Simulation summary

Crystal & Symmetry & Case & expt. & Method & Remark & Result \\
\hline
MoSeS & P-3m1 & - & MoSeS (P3m1): optical gap 1.68 eV (film, 1 layer, photoluminescence) & HSE06@PBE & - & calculated band gap 1.16 eV \\
FeSi-type RuSi & P213 & -0.75% biaxial strain in the (110) plane & - & GGA-PBE & doubtful: the gap is so narrow that the bands may be inverted & hole effective mass (harmonic mean over directions) 1.193 mₑ \\